{"formula": "Cd(OH)2", "sg": "P-3m1", "xc": "r²SCAN+rVV10", "remark": "without LO-TO splitting", "highest Γ-point phonon frequency [cm^-1]": 3758, "measured": "highest zone-centre phonon = 3607 cm⁻¹ (powder, infrared absorption)"}
{"formula": "SrLaMnSnO₆", "sg": "P1", "xc": "r²SCAN+U", "remark": "without LO-TO splitting", "highest Γ-point phonon frequency [cm^-1]": 703}